Task: estimate the PBE result for Y2H6P3F3 (space group P321).
Answer: cell length a 6.725 Å and c lattice constant 5.977 Å

Q: What does r2SCAN give for S substituting for Sb in Ga3As2Sb (space group P3m1) (1 in 4)?
A: The cell length a is 4.114 Å, the c lattice constant is 9.996 Å, the mean dopant-site bond length (CN = 4) is 2.500 Å and the relative variation of the volume per atom is -1.558 %.

Q: What does rVV10 give for beta-PbO (space group Pbcm)?
A: The cell length a is 5.916 Å, the lattice constant b is 5.565 Å and the c lattice constant is 4.853 Å.
Measurements on PbO (Pbcm) find a = 5.891, b = 5.489, c = 4.775 Å (diffraction, on the paper's own axes).

Q: What does r2SCAN give for In substituting for Zn in CsCl-type LaZn (space group Pm-3m) (1 in 16)?
A: The cell length a is 3.766 Å, the mean dopant-site bond length (CN = 8) is 3.351 Å and the relative variation of the volume per atom is 1.031 %.